CdIn2Te4 (I-4): calculated and measured properties

### Lattice thermal conductivity at 300 K
| source | value | notes |
|---|---|---|
| Boltzmann equation in PET-MAD, on a structure that the potential relaxed and DFT didn't, by the Boltzmann equation in a learned potential | 2.86 W/(m K) | calculated |
| measured | 1.2 W/(m K) | thermal conductivity, 300 K |